Calculated properties

Within BEEF-vdW, V3CAs in Cmcm (compare: elements) is found to have a formation energy in BEEF-vdW of -0.479 eV per atom and a spread of the formation energy over BEEF-vdW's ensemble of 0.152 eV per atom.

Rb₂Te₂ in P4/mbm, No. 127 was studied in r2SCAN+rVV10, where its energy of formation equals -1.02 eV/atom.

Within r2SCAN+D4, Bi₃Ga₂Te₃Cl₉ in P3m1, No. 156 is found to have a volume of 33.5 Å³/atom.

Within r2SCAN+D4, WTeS in R3m, No. 160 is found to have a density of 8.85 g/cm³ and an energy above competing phases of 84 meV/atom.

BaNdCr₂O₆ in Fm3̄m, No. 225 was studied in PBE, where its density equals 6.78 g/cm³, its energy above competing phases equals 94 meV/atom and its states at Fermi level equals 0.46 per eV per atom.

NiRhO(AsO₄) in C2/c, No. 15 was studied in r2SCAN+U, where its density equals 5.57 g/cm³.

BaTaO₂(OH)₃ in P1, No. 1 was studied in r2SCAN+rVV10, where its energy of formation equals -2.29 eV/atom.

Within r²SCAN, LiMgN in P3m1, No. 156 is found to have a density of 2.42 g/cm³, an energy above competing phases of 29 meV/atom and a cohesive energy of 3.44 eV/atom. Measurements on LiMgN (antifluorite type) find a density of 2.41 g/cm³.

ordered TbSe₀.₅S₁.₅ in Cc, No. 9 was studied in r²SCAN (remark: 4f moments left out), where its net moment equals 0.00 μB/atom.

CoMnVN₃ in Cm, No. 8 (transition: Néel) was studied in r2SCAN fit to orders, where its Curie-Weiss temperature by the fit to orders equals -1217 K.

V₂B₃ in Cmcm, No. 63 was studied in PBE, where its shear modulus equals 240 GPa and its Young's modulus equals 560 GPa.

Within RPBE, Li₂Cr₂Si₂O₁₁ in P1, No. 1 (compare: mixture) is found to have a band gap in RPBE of 2.56 eV.

Fe2CoGa in P4/mmm was studied in r²SCAN, where its volume equals 12.2 Å³/atom. When Fe2CoGa (Fm-3m) is measured, the volume is 11.99 Å³/atom (diffraction).

Cs₂NaSbSe₄ in Fddd, No. 70 was studied in r2SCAN+rVV10, where its density equals 4.00 g/cm³, its energy above competing phases equals 72 meV/atom and its cohesive energy equals 2.98 eV/atom.

HfPt₃ in P6₃/mmc, No. 194 was studied in PBE, where its density equals 19.28 g/cm³, its energy above competing phases equals 31 meV/atom, its cohesive energy equals 6.80 eV/atom and its states at Fermi level equals 0.16 per eV per atom.

Ba2Cr2N5 in C2/c was studied in r²SCAN, where its density equals 5.19 g/cm³, its energy above competing phases equals -11 meV/atom, its cohesive energy equals 4.79 eV/atom and its states at Fermi level equals 0.20 per eV per atom.

Ba2ZnGeSb in Pbcm was studied in r2SCAN+rVV10, where its energy of formation equals -0.77 eV/atom.

Within r²SCAN, NbRe₂B in Cmcm, No. 63 is found to have a net moment of 0.00 μB/atom.

CoMnSiO₄ in Cc, No. 9 was studied in r2SCAN+U, where its density equals 4.10 g/cm³.

EuBe₃Al₂O₇ in Cm, No. 8 was studied in r²SCAN, where its energy of formation equals -3.07 eV/atom.

LiCoO₂ in P1̄, No. 2 was studied in r²SCAN, where its energy of formation equals -1.67 eV/atom. When LiCoO2 (R-3m) is measured, the formation enthalpy is -679.6 kJ/mol, or -1.761 eV/atom (powder, 300 K).

Sc₃Pd₃SbAs₂ in P6̄2m, No. 189 was studied in r²SCAN, where its shear modulus equals 47 GPa and its Young's modulus equals 125 GPa.

Within PBE, AgNiCrF₆ in R3, No. 146 is found to have an energy of formation of -1.94 eV/atom.

Within HSE06, K₄Lu₆CdO₁₂ in P2/m, No. 10 is found to have a density of 7.19 g/cm³ and an energy above competing phases of 46 meV/atom.